Simulation summary

HSE06 run on h-MnLuO3 (P6_3cm, hexagonal) finished: computed band gap = 2.68 eV; vs measured: band gap = 1.1 eV (single crystal, onset of optical conductivity)